DFT results

ordered In0.625Al0.375N in P3m1, No. 156, on the lattice of Ga5Al3N8; r2SCAN+rVV10; hole effective mass m_h* harmonically averaged over directions 0.706 m₀
LaAs (lanthanum arsenide) in P63/mmc, No. 194, started as wurtzite; RPBE; G_VRH 12.79 GPa; isotropic Young's modulus in the Voigt–Reuss–Hill (VRH) scheme 35.18 GPa; energy relative to the rock-salt phase 189.3 meV atom⁻¹
BaN2 (barium nitride) in C2/c, No. 15; SCAN; calculated energy gap 0.00 eV
c-BN; GGA-PBE; mean atomic volume 5.9 Å³/atom [expt.: volume = 5.91 Å³/atom (diffraction)]
La2CoTiO6 in Fm-3m; vdW-DF-C09; net magnetization 0.10 μB/atom
CrTe2 (chromium telluride), two-dimensional (2D) nanosheet; RPBE; density of states within about 0.4 eV of the Fermi energy 0.401 states/eV per atom; largest single-site spin moment (m_max) 2.466 μ_B
ordered Hg0.6Zn0.4Se0.4Te0.6 in R3m, No. 160, -2.4% uniaxial strain along [11-20]; PET-OMAD-S (machine-learned potential); strain energy per atom 2.382 meV atom⁻¹; axial stress under uniaxial loading (tensile positive) -1.026 GPa
Ga3Al3NAs5 in Pm, No. 6, -2.4% uniaxial strain along [001]; GGA-PBEsol; cell parameter a 5.461 angstrom; lattice parameter b 3.849 angstrom; c 11.45 angstrom; density ρ 4.686 g/cm³; mean nearest-neighbor separation 2.262 angstrom; shortest bond length from Al to its first coordination sphere 1.917 angstrom
Nb5MoC3P3 in P3m1; LAK; calculated energy gap 0.00 eV
Cd2PI in P3m1, No. 156, +1% uniaxial strain along [11-20]; GGA-PBEsol; lowest zone-center optical phonon frequency (negative if imaginary) 29.66 cm⁻¹
ZrSe2 (zirconium selenide) in P-3m1, No. 164, -1% uniaxial strain along [1-100]; DFT-LDA (remark: without LO-TO splitting); ω_max(Γ) 253 cm⁻¹
GeSb2S4 in R3m; r²SCAN (remark: doubtful: the gap is so narrow that the bands may be inverted); hole effective mass m_h* harmonically averaged over directions 1.563 m₀
CoNi2Si6 in Immm; DFT-LDA; mean atomic volume 12.4 Å³/atom
Rb2MnO2 (rubidium manganese oxide) in Pbcn, No. 60; PBE+U; largest single-site spin moment (m_max) 4.480 μ_B
HfGeO4 in P-4m2, No. 115; SevenNet-0 (machine-learned potential); lowest zone-center optical phonon frequency (negative if imaginary) -128.2 cm⁻¹
ordered Sn0.25Ge0.5Si0.25O2 in Cmm2, No. 35; GGA-PBE (remark: doubtful: it includes the strain energy of another functional's geometry); energy difference ΔE with respect to the Cmmm ordered configuration 8.391 meV atom⁻¹
ZrMoN2 (zirconium molybdenum nitride) in P-3m1, No. 164, +1.5% biaxial strain in the (11-20) plane, other dimensions held; GGA-PBEsol; density of states within about 0.2 eV of the Fermi energy 0.327 states/eV per atom
ordered Hf0.5Zr0.5O2 in P-4m2, No. 115, -1.6% biaxial strain in the (001) plane; DFT-LDA; mean atomic volume 10.4 Å³/atom
In3AsSb2 in P3m1, No. 156; PET-OMat-S (machine-learned potential); formation energy from the elements -0.14 eV/atom
TaWSe4 (tantalum tungsten selenide), two-dimensional (2D) nanosheet, +1% uniaxial strain in its plane, at right angles to a shortest lattice vector; PW91; density of states within about 0.2 eV of the Fermi energy 0.514 states/eV per atom
SiO2 in P6322, No. 182, at 2 GPa; Tersoff (force field); lowest zone-center optical phonon frequency (negative if imaginary) -199.8 cm⁻¹
B2 MgAg; PBE+SOC; mean atomic volume 18.7 Å³/atom [expt.: volume = 16.85 Å³/atom (diffraction)]
schafarzikite (FeSb2O4); PET-OMat-S (machine-learned potential); mean atomic volume 16.6 Å³/atom [expt.: volume = 15.58 Å³/atom (diffraction)]
In4Se3S in P3m1; MACE-MPA-0+D3(BJ) (machine-learned potential); bulk modulus 27 GPa